First-principles data

Within r²SCAN, CCaF$_{4}$Y$_{2}$ [R3m] is found to have a volume of 15.5 Å³ per atom.

KYS2 [R-3m] was studied in r2SCAN+rVV10, where its volume equals 25.5 Å³ per atom. When KYS2 (R-3m) is measured, the volume is 25.54 Å³/atom (293 K, diffraction).

Within r²SCAN, BiO$_{2}$Rb [C2/c] is found to have a volume of 21.4 Å³ per atom.

Al$_{2}$Ni$_{2}$Si [P$\bar{3}$m1] was studied in r²SCAN, where its volume equals 12.9 Å³ per atom.